Within DFT-PBEsol, Ti₃MoRu₂ (Cmmm) (remark: without LO-TO splitting) is found to have a highest Γ-point phonon frequency of 291 cm^-1. Within r2SCAN-L, MgZnAl (P-62m) is found to have a heat of formation of -0.06 eV atom⁻¹. Hf₂SbS (R3m) was studied in DFT-PBEsol, where its mean atomic volume equals 19.6 A^3/atom. Within rMS-RPBEl, CdIn2HfO6 (R3) (on the lattice of CdIn2GeO6) is found to have a theoretical E_g of 2.31 eV. Within DFT-PBEsol, LaIrAl (P-62m) is found to have a frequency of the lowest Γ-point optical mode (negative values denote imaginary frequencies) of 65.90 cm^-1, a phonon-limited in-plane resistivity ρ_ab at 300 K of 84.35 uOhm cm, a phonon-limited electrical resistivity ρ_c at 300 K of 89.90 uOhm cm, an electron-phonon interaction constant lambda of 0.537 and an electron mean free path λ (300 K) of 3.307 nm. Within vdW-DF-cx, Y₂CoNiB₂N₂ (P-4m2) is found to have a D(E) averaged from about 0.2 eV below to about 0.2 eV above E_F of 0.352 states/eV per atom. Within DFT-HSE06, wurtz-kesterite CZSiS (uniaxially strained by -1% along [100]) is found to have a mean atomic volume of 18.3 A^3/atom. As measured, unstrained Cu2ZnSiS4 (Pmn21) has a volume of 18.26 Å³/atom (296 K, diffraction). Co₅Pt (Cmmm) was studied in TM, where its total magnetic moment per atom equals 1.51 μB per atom. TiMnAlGa (I4/mmm) was studied in LDA (VWN), where its D(E) averaged from about 0.4 eV below to about 0.4 eV above E_F equals 0.729 states/eV per atom, its spin polarization P close to the Fermi level equals -11.28 % and its largest atomic spin magnetic moment equals 2.231 Bohr magnetons. Within DFT-r2SCAN, Ag2ZnGa2 (P-3m1) is found to have a theoretical E_g of 0.00 eV. Within DFT-r2SCAN, Sc₃Co₆AlIn₂ (C2/m) is found to have a frequency of the lowest Γ-point optical mode (negative values denote imaginary frequencies) of 102.8 cm^-1. Within DFT-r2SCAN, ZrNi₂In (P6₃/mmc) is found to have a phonon-limited in-plane resistivity ρ_ab at 300 K of 18.98 uOhm cm, a phonon-limited electrical resistivity ρ_c at 300 K of 23.18 uOhm cm, an electron-phonon interaction constant lambda of 0.335 and an electron mean free path λ (300 K) of 6.044 nm. Within DFT-r2SCAN, Al4P3N (Pm-3m) is found to have a D(E) averaged from about 0.4 eV below to about 0.4 eV above E_F of 0.215 states/eV per atom and a highest zone-center phonon frequency of the computed cell of 406.1 cm^-1. carborundum (Pmm2) was studied in DFT-HSE06, where its theoretical smallest valence-to-conduction band gap at the same k-point equals 1.343 eV. When SiC (cubic, F-43m) is measured, the smallest direct gap is 6.0 eV (300 K). Within DFT-r2SCAN, LaGaSi₂ (P-3m1) is found to have a theoretical E_g of 0.00 eV. BaMgAsBr (P4/nmm) ((110)-plane biaxial strain: +1%) was studied in PET-OMAD-S (machine-learned potential), where its mean atomic volume equals 28.9 A^3/atom. AgCu₈ (I4/mmm) ((001)-plane biaxial strain: +0.8%) was studied in PET-OMAD-S (machine-learned potential) (remark: without LO-TO splitting), where its highest Γ-point phonon frequency equals 250 cm^-1. Within optB86b-vdW, Fe₆IrRh₂Au₃ (C2/m) is found to have a total magnetic moment per atom of 1.67 μB per atom. Within DFT-r2SCAN, CaSbN (P2₁/m) is found to have a heat of formation of -0.69 eV atom⁻¹. CoPtSi4 (P4/mmm) (at 6 GPa) was studied in DFT-PBEsol, where its phonon-limited in-plane resistivity ρ_ab at 300 K equals 12.07 uOhm cm, its phonon-limited electrical resistivity ρ_c at 300 K equals 16.69 uOhm cm, its electron-phonon interaction constant lambda equals 0.329 and its electron mean free path λ (300 K) equals 13.14 nm. Within DFT-PBEsol, MgZnCd2STe3 (Pm) is found to have a hole effective mass (harmonic mean over directions) of 0.224 m₀, a VRH shear modulus G of 16.03 GPa, a VRH Young's modulus of 42.96 GPa, a highest zone-center phonon frequency of the computed cell of 316.5 cm^-1, a formation energy referenced to the Pm phases of MgZn₃STe₃ and MgCd₃STe₃ of 3.492 meV/atom and a ν_H of 0.340. Within vdW-DF-C09, Zr₄AgGa (I422) is found to have a D(E) averaged from about 0.2 eV below to about 0.2 eV above E_F of 1.099 states/eV per atom. Within CAM-B3LYP+SOC, InGa3Se4Te2 (Cm) is found to have a theoretical smallest valence-to-conduction band gap at the same k-point of 3.920 eV. Ba₂SrAg (P4/mmm) was studied in PET-MAD-S 1.6 (machine-learned potential) (remark: without LO-TO splitting), where its highest Γ-point phonon frequency equals 88 cm^-1. Rh₂Cu₃ (I4/mmm) was studied in DFT-HSE06, where its D(E) averaged from about 0.2 eV below to about 0.2 eV above E_F equals 0.488 states/eV per atom, its spin polarization P close to the Fermi level equals -42.95 % and its largest atomic spin magnetic moment equals 1.173 Bohr magnetons. Mg3Y6Cu2Ni (Cmmm) was studied in DFT-r2SCAN (remark: without LO-TO splitting), where its highest Γ-point phonon frequency equals 222 cm^-1. Within DFT-r2SCAN, MgCdHgS3 (P-4m2) (remark: without LO-TO splitting) is found to have a highest Γ-point phonon frequency of 377 cm^-1. Within DFT-HSE06, V₃RuN (Pm-3m) (remark: without LO-TO splitting) is found to have a highest Γ-point phonon frequency of 751 cm^-1. MgScNO (P4/mmm) was studied in DFT-PBEsol, where its frequency of the lowest Γ-point optical mode (negative values denote imaginary frequencies) equals 248.6 cm^-1, its lattice thermal conductivity at 300 K, averaged over x, y and z equals 25.76 W m⁻¹ K⁻¹, its lattice thermal conductivity perpendicular to the c axis at 300 K equals 26.30 W m⁻¹ K⁻¹, its c-axis phonon thermal conductivity κ_ph at T = 300 K equals 24.67 W m⁻¹ K⁻¹ and its orientation-averaged phonon thermal conductivity at 300 K for isotopically pure material equals 26.45 W m⁻¹ K⁻¹. MgZrN₂ (R-3m) was studied in DFT-PBEsol (remark: without LO-TO splitting), where its highest Γ-point phonon frequency equals 626 cm^-1. HfTiAl₂ (P4/mmm) (sheared by +4.5% between the [001] and [110] axes) was studied in DFT-PBEsol (remark: without LO-TO splitting), where its highest Γ-point phonon frequency equals 324 cm^-1. Within DFT (LDA), NaTl3Br4 (Cmmm) (+1% uniaxial strain along [010]) is found to have a theoretical E_g of 1.89 eV.